DFT results

HSE06 hybrid DFT predicts that monoclinic Fe3Se4 (C2/m) (ferromagnetically ordered) has a net magnetization of 1.14 μB per atom. Measurements on Fe3Se4 (ordered NiAs type, C2/m) find a saturation moment per atom of 0.0986 μB.
r2SCAN meta-GGA predicts that IrFe2OsTa4 (R-3m) (under uniaxial strain of -3.6% in the [0001] direction, other dimensions fixed) has a net magnetization of 0.49 μB per atom.
DFT (PBEsol) predicts that Mn2SSe (R-3m) (+4.5% (0001) biaxial strain) has a net magnetization of 0.00 μB per atom.
r2SCAN meta-GGA gives fcc Co (AFM, alternating (111) planes) a net magnetization of 0.00 μB per atom. Experiment gives Co (fcc, Fm-3m) a saturation moment per atom of 1.7 μB (approximate value).
DFT-LDA gives EuO (Fm-3m) (+0.5% uniaxial strain along [111]) a net magnetization of 3.45 μB per atom. Experiment gives unstrained EuO (rock-salt, Fm-3m) a saturation moment per atom of 3.4 μB.
PBE+U gives BaCo2B2O6 (I4/mcm) a net magnetization of 0.00 μB per atom.
DFT-LDA gives Ca3Mn2O7 (Cmc21) (-1.5% uniaxial strain along [001]) a net magnetization of 0.50 μB per atom.
DFT (PBEsol) gives Cd2EuP2 (P-3m1) (P = 6 GPa) a net magnetization of 1.40 μB per atom. In the lab, Cd2EuP2 (trigonal CaAl2Si2-type, P-3m1) at ambient pressure shows a saturation moment per atom of 1.38 μB (1.8 K, magnetometry).
DFT (PBEsol) predicts that TaMn6Al3As3 (P-6m2) (-3.6% biaxial strain in the (0001) plane) has a net magnetization of 0.76 μB per atom.
AM05 gives TaCrN2 (P4/mmm) a net magnetization of 0.57 μB per atom.
LDA (VWN) predicts that CuF2 (P42/mnm) has a net magnetization of 0.00 μB per atom.
DFT (PBE) predicts that cattierite (CoS2) has a net magnetization of 0.32 μB per atom. In the lab, it shows a net moment of 0.31 μB/atom (from the magnetisation, on a single crystal).
PBE+U gives Cd2Ni4Eu (I4/mcm) a net magnetization of 0.99 μB per atom.
DFT-LDA gives Mn3Co3Sn2 (Amm2) (-1% biaxial strain in the (001) plane) a net magnetization of 1.16 μB per atom.
DFT (PBEsol) predicts that Nb5Co11 (P4mm) has a net magnetization of 0.20 μB per atom.
r2SCAN meta-GGA gives LuNi5 (P6/mmm) a net magnetization of 0.29 μB per atom.